Simulation summary

GW (G0W0 from PBE) run on zinc blende AlAs in F-43m, +0.5% uniaxial strain along [111] finished: computed smallest direct gap = 2.943 eV; vs observed: unstrained AlAs (cubic, F-43m): smallest direct gap = 2.95 eV
DFT-PBEsol run on zinc-blende ZnS in F-43m finished: volume = 19.2 Å³ per atom; vs observed: volume = 19.09 Å³/atom (diffraction)